With GGA-PBE, we obtain for the (11-20) surface of NaHg2 in P6/mmm (10.3 Å film) a work function φ of 3.62 eV. Calculations on Heusler FeCo₂In(110) (8.3 Å thick) with GGA-PBEsol yield an electronic DOS in a window of about ±0.2 eV centered on the Fermi energy of 0.911 states/eV per atom, a spin polarisation near the Fermi level of -43.34 % and a maximum site-projected spin moment of 2.748 μB. Calculations on a 2D sheet of α-GeSe (3L) with DFT-LDA yield an E_vac − E_CBM of 3.81 eV. In experiments on GeSe (Pnma), the electron affinity is 4.27 eV (ionisation energy less the band gap). Calculations on the point defect V_Hf⁰ in HfZrO₄ in No. 115 (supercell of 24 atoms) with GGA-PBE yield a M_tot per cell of 4.001 μB and a maximum site-projected spin moment of 0.577 μB. With r2SCAN meta-GGA, we obtain for the point defect Hᵢ⁰ in phoenicochroite (CrPb₂O₅) (supercell of 32 atoms) a maximum host-atom displacement Δr_max of 0.332 angstrom. Calculations on InB₂N₃ in No. 193 with rev-vdW-DF2 yield an a-axis length of 4.896 angstrom, a cell length c of 7.044 angstrom, a crystal density of 4.053 g/cm3, a ⟨dNN⟩ of 1.567 angstrom and a B–neighbour distance averaged over the 3 closest atoms of 1.473 angstrom. Calculations on a neutral Ta vacancy (site 3 of 3) in TaNbN2 in Pm (24-atom cell) with DFT-LDA yield an electronic DOS in a window of about ±0.4 eV centered on the Fermi energy of 0.252 states/eV per atom. With r²SCAN+D3(BJ), we obtain for the point defect W_Mo (next to 2 S and 4 Se) in Mo₂S₃Se in No. 44 (substituted fraction x = 1/8) an a-axis length of 3.203 angstrom, a length of lattice vector b of 25.07 angstrom, a cell length c of 5.542 angstrom, an average distance from the dopant site to its 6 nearest neighbors of 2.473 angstrom and a change in cell volume per atom of 0.094 %. With DFT-LDA, we obtain for Fe₂CoNi(110) in No. 123 (4.0 Å thick) (remark: doubtful: the cells may differ in a second way, such as a distortion that only some of them made, so their differences needn't come from the stated change) a magnetic moment per atom of 1.96 μB/atom. Calculations on Fe₃Sn in No. 225 with rev-vdW-DF2 yield an electronic DOS in a window of about ±0.2 eV centered on the Fermi energy of 0.878 states/eV per atom, a mean Fermi speed of 3.145 10⁵ m/s, a spin polarisation near the Fermi level of -31.27 % and a maximum site-projected spin moment of 2.533 μB. When Fe3Sn (P63/mmc) is measured, the ordered moment is 2.2 μB (for Fe, saturation magnetisation). With GGA-PBEsol, we obtain for CoCu(10-10) in No. 194 (4.3 Å thick) a work function φ of 4.87 eV. With GGA-PBEsol, we obtain for Ni₃Al₄ in No. 12 a closest atom–atom distance of 2.412 angstrom. With PBE+rVV10L, we obtain for lonsdaleite Ge(11-20) (hydrogen-terminated film, 10.0 Å thick) a computed bandgap of 1.03 eV. Calculations on a (100) slab of Pt₂GeSi (around 7 Å in thickness, indices relative to the ordered structure's axes) with GGA-PBEsol yield a work function φ of 4.85 eV. Calculations on the (11-20) surface of PbSnTe2 in R-3m (4.5 Å film) with GGA-PBE (remark: doubtful: it includes the strain energy of another functional's geometry) yield a γ_surf of 0.15 J/m². With LAK, we obtain for the point defect V_Y⁰ (site 2 of 2) in YScInN₃ in No. 65 (supercell of 24 atoms) (remark: doubtful) a M_tot per cell of 2.999 μB and a maximum site-projected spin moment of 0.346 μB. Calculations on cubic BAs(110) in No. 216 (10.2 Å thick) with GGA-PBE yield an IP of 5.15 eV. Calculations on B2 CoFe with PW91 yield an electronic DOS in a window of about ±0.4 eV centered on the Fermi energy of 0.786 states/eV per atom, a spin polarisation near the Fermi level of -62.10 % and a maximum site-projected spin moment of 2.682 μB. As measured, it has an ordered moment of 3.05 μB (ordered CsCl type, for Fe, approximate). With GGA-PBEsol, we obtain for a 2D sheet of W₃Te₅Se a ⟨dNN⟩ of 2.629 angstrom, a vertical height h between the lowest and highest atoms of 3.701 angstrom, an a-axis length of 5.987 angstrom, a Te–neighbour distance averaged over the 3 closest atoms of 2.712 angstrom and a Se–neighbour distance averaged over the 3 closest atoms of 2.525 angstrom. Calculations on a (010) film of Cu2Al3 (about 9 Å thick ({331} on the underlying cubic axes)) with optB88-vdW yield an electronic DOS in a window of about ±0.2 eV centered on the Fermi energy of 0.369 states/eV per atom. With AM05, we obtain for Cd3ZnTe3Se in Amm2 a mean atomic volume of 31.1 Å³ per atom. With GGA-PBEsol, we obtain for LiAg₃(0001) in No. 194 (11.7 Å thick) a density of states at the Fermi energy of 0.361 states/eV per atom. With DFT-LDA, we obtain for the point defect Hᵢ⁰ in Hf₃ZrO₈ in No. 121 (supercell of 24 atoms) (remark: doubtful) a M_tot per cell of 0.000 μB and a maximum site-projected spin moment of 0.000 μB. With GGA-PBE, we obtain for the point defect V_In⁰ in In₂GaAs₃ in No. 119 (30-atom supercell, referenced to the pure elements) (remark: doubtful: it includes the strain energy of another functional's geometry) an E_form of 2.37 eV.